Computed values

With DFT (r2SCAN), we obtain for Au1 Sb1 Sr1 (space group #194) a volume per atom of 28 Å^3/atom. When Au1 Sb1 Sr1 (P63/mmc) is measured, the volume is 27.40 Å³/atom (diffraction).
With HSE06+D3, we obtain for Ir1 Lu1 S1 Se2 (space group #62) a volume per atom of 19 Å^3/atom.
With DFT (r2SCAN), we obtain for As1 Ca1 F2 Sc1 (space group #156) a volume per atom of 17 Å^3/atom.
With DFT (r2SCAN), we obtain for Mn1 S1 (space group #194) a volume per atom of 17 Å^3/atom. When Mn1 S1 (F-43m) is measured, the volume is 21.95 Å³/atom (diffraction).
Calculations on Al1 Bi1 Sc1 Te3 (space group #166) with r2SCAN+D4 yield a volume per atom of 33 Å^3/atom.
Calculations on Hg1 O6 V2 (space group #64) with r2SCAN+D4 yield a volume per atom of 14 Å^3/atom. Experimentally, Hg1 O6 V2 (Pbca) has a volume of 11.81 Å³/atom (diffraction).
With DFT (r2SCAN), we obtain for As1 La1 Mg1 O1 (space group #129) a volume per atom of 20 Å^3/atom.
Calculations on gamma-LiFeO2 (space group I41/amd) with r2SCAN+U yield a volume per atom of 9 Å^3/atom.
With DFT (r2SCAN), we obtain for O6 Sn1 Sr1 Ti2 (space group #38) a volume per atom of 13 Å^3/atom.
Calculations on Fe2Pd (space group I4/mmm) with DFT (r2SCAN) yield a volume per atom of 13 Å^3/atom.
With DFT (r2SCAN), we obtain for Co1 H6 Mg1 Sr1 (space group #129) a volume per atom of 9 Å^3/atom.
Calculations on Cs2 Cu1 Si1 Te4 Tl1 (space group #19) with hybrid DFT (HSE06) yield a volume per atom of 39 Å^3/atom.